Within r²SCAN, Tm2O2(CN2) (P-3m1) is found to have a density of 7.38 g/cm³ and an energy above competing phases of -62 meV/atom.

Ti3Ge (I-4) was studied in r²SCAN, where its volume equals 16.7 Å³ per atom.

Within AMSET without the carriers' screening of phonons (r²SCAN's bands fitted to HSE06's, with spin-orbit coupling), ZrS2 (P-3m1) is found to have a mobility of electrons at 900 K by AMSET of 6 cm²/(V s), a peak power factor with electrons at 900 K by AMSET of 23.5 μW/(cm K²), a Seebeck coefficient with 10¹⁹ electrons per cm³ at 900 K by AMSET of -542 μV/K, a peak figure of merit with electrons at 900 K for an assumed lattice of 1.05, a mobility of electrons at 900 K by AMSET along the second-best axis of 8 cm²/(V s) and a rate at which polar phonons scatter electrons in the pure crystal at 900 K of 398.3 per ps.

Within r²SCAN, Sc3Mg13 (Amm2) is found to have a volume of 22.8 Å³ per atom.

Measurements on TiO2 (rutile, P42/mnm) find a highest zone-centre phonon of 826 cm⁻¹ (Raman). TiO2-II was studied in r²SCANh (remark: without LO-TO splitting), where its top optical phonon equals 840 cm⁻¹.

Within r²SCAN, Fe3Zn5 (P4/mmm) is found to have a density of 7.77 g/cm³, an energy above competing phases of 70 meV/atom, a cohesive energy of 2.63 eV/atom and a states at Fermi level of 0.51 per eV per atom.

Within Meep, on r²SCAN, TbCr6Ge6 (Amm2) is found to have a wire-grid extinction ratio at 193 nm of 19.8 dB and a wire-grid transmittance at 193 nm of 33 %.

Within HSE06, Mn5PdS8 (F-43m) is found to have a theoretical band gap of 0.00 eV.

SrAg2SnS4 (I222) was studied in a fit to the RPA's screening (on r²SCAN's bands), where its inverse range of the screening equals 1.26 Å⁻¹.

Within r²SCAN+rVV10, Sr2CoO3 (0 0 1) (Immm) is found to have a work function of 1.58 eV.

AgZn2AlS4 (I-42m) was studied in r²SCAN, where its lattice thermal conductivity in its best direction at 300 K by the Boltzmann equation in r2SCAN equals 4.65 W/(m K) and its rise in the lattice thermal conductivity in r2SCAN at 300 K with one isotope of each element equals 1.82 %.

Within a thermal average over PBEsol's bands (fitted to HSE06's, with spin-orbit coupling), AgAlTe2 (I-42d) (carriers: electrons) is found to have an electrons' conductivity mass on HSE06's bands of 0.152 mₑ.